Compound; Space group; System; measured; Method; Remark; Result
Laves phase CsBi2; Fd-3m; -; -; r²SCAN; -; atomic volume 38.7 Å³ per atom
monoclinic thorium dicarbide; -; -; volume 14.69 Å³/atom (diffraction); DFT-LDA; -; atomic volume 14.8 Å³ per atom
rhombohedral Sb; R-3m; -; volume 30.21 Å³/atom (299 K, diffraction); DFT-LDA; -; atomic volume 29.1 Å³ per atom
orthorhombic copper cadmium germanium sulfide; -; -; volume 19.85 Å³/atom (diffraction); GGA-PBE; -; atomic volume 20.4 Å³ per atom
bismuthinite (bismuth sulfide); Pnma; -; static permittivity 100 (single crystal); B3LYP; -; ε(0) 54.7
monoclinic cadmium metasilicate; -; -; band gap 5.1 eV (powder, 10 K, synchrotron UV-VUV luminescence excitation edge); optB86b-vdW; -; calculated VBM–CBM gap 2.67 eV
scheelite-type calcium molybdate; -; -; band gap 4.76 eV (single crystal, optical absorption edge); r2SCANh; -; calculated E_g^dir 4.73 eV
fcc rhodium; -; -; volume 13.75 Å³/atom (diffraction); rev-vdW-DF2; -; atomic volume 13.8 Å³ per atom
MgNb2O6; Pbcn; -; -; HSE06+D3; -; high-frequency dielectric constant 4.30
EuRu4Sb12; Im-3; -; saturation moment per atom 0.365 μB (filled skutterudite, polycrystal, 2.1 K, saturated above 1 T); DFT-LDA; -; magnetic moment 0.38 μ_B/atom
VCo3; P63/mmc; -; VCo3 (P6/mmm): volume 11.21 Å³/atom (diffraction); r2SCANh; -; atomic volume 11.9 Å³ per atom
GdPt; Pnma; -; a = 7.088, b = 4.499, c = 5.591 Å (polycrystal, diffraction, on the paper's own axes); rev-vdW-DF2; -; "a-axis length 7.123 Å; length of lattice vector b 4.496 Å; c-axis lattice parameter 5.608 Å"
LuRh2 Laves phase; -; -; volume 16.99 Å³/atom (diffraction); SCAN; -; atomic volume 16.7 Å³ per atom
MnIrSn; F-43m; -; -; AM05; -; formation energy per atom -0.02 eV per atom
wurtzite ZnS; P63mc; on the r2SCAN structure; band gap 3.91 eV (2H, 2 K, gap at Gamma); QSGW; -; calculated E_g^dir 4.38 eV
half-Heusler MnPtSn; F-43m; -; a = 6.264 Å (polycrystal); SCAN; -; a-axis length 6.169 Å
TiCoSn; F-43m; -; volume 17.97 Å³/atom (diffraction); RPBE; -; atomic volume 18.0 Å³ per atom
Eu9MgB20O41S2; P63/m; -; -; r2SCAN+rVV10; -; magnetic moment 0.78 μ_B/atom
In6S7; P21/m; -; band gap 0.93 eV (optical band-edge spectroscopy); vdW-DF-cx; -; calculated VBM–CBM gap 0.10 eV
Ni3TeO6; R3; -; formation enthalpy -1265 kJ/mol (powder, 298 K, transpiration vapour pressure); optB88-vdW; -; formation energy per atom -0.99 eV per atom
Sm4GaSbS9; Aea2; structure relaxed at the r²SCAN level; band gap 2.23 eV (orthorhombic); G0W0@HSE06; 4f levels left out; calculated E_g^dir 3.70 eV
chalcopyrite copper indium telluride; -; -; -; HSE; -; "C33 64.6 GPa; C44 29.4 GPa; C66 29.4 GPa"
K3SmGa3B12S12I; P6322; -; a = 12.921, c = 9.318 Å (293 K, diffraction); r2SCANh; -; "a-axis length 12.917 Å; c-axis lattice parameter 9.313 Å"
Sr2Bi2O5; Pnma; -; -; r2SCAN+rVV10; -; atomic volume 18.5 Å³ per atom
lithium trihydrogen selenite (Li(H2SeO3)(HSeO3)); Pc; structure relaxed at the r²SCAN level; optical gap 4.9 eV (single crystal, 293 K, optical absorption edge); DD-RSH-CAM with spin-orbit coupling; -; calculated VBM–CBM gap 7.87 eV
Ca2AlTaO6; P21/c; -; -; B3LYP; -; "a-axis length 5.394 Å; length of lattice vector b 5.465 Å; c-axis lattice parameter 9.357 Å; β angle 125.06 degrees"
wurtzite zinc oxide; P63mc; structure relaxed at the r²SCAN level; band gap 3.3 eV (298 K); HISS; -; calculated VBM–CBM gap 3.45 eV
manganese(II) iodide (MnI2); P-3m1; structure optimized with r2SCAN+rVV10+U; MnI2 (P-3m1): band gap 4.4 eV (film, 1 layer, scanning tunnelling microscopy and spectroscopy); LAK; -; calculated E_g^dir 2.55 eV
fcc iridium; -; -; bulk modulus 355 GPa (fcc); B3LYP; -; bulk modulus K 341 GPa
BiTaO4; Pnna; -; a = 5.638, b = 11.773, c = 4.961 Å (diffraction, on the paper's own axes); LAK; -; "a-axis length 5.722 Å; length of lattice vector b 11.866 Å; c-axis lattice parameter 5.034 Å"
sodium metasilicate (Na2SiO3); Cmc21; -; -; SCAN; -; calculated VBM–CBM gap 4.65 eV
BaSm2CuO5; Pnma; -; static permittivity 16.5 (at 9.9 GHz); r2SCAN, with HSE06's ε∞; -; ε(0) 19.0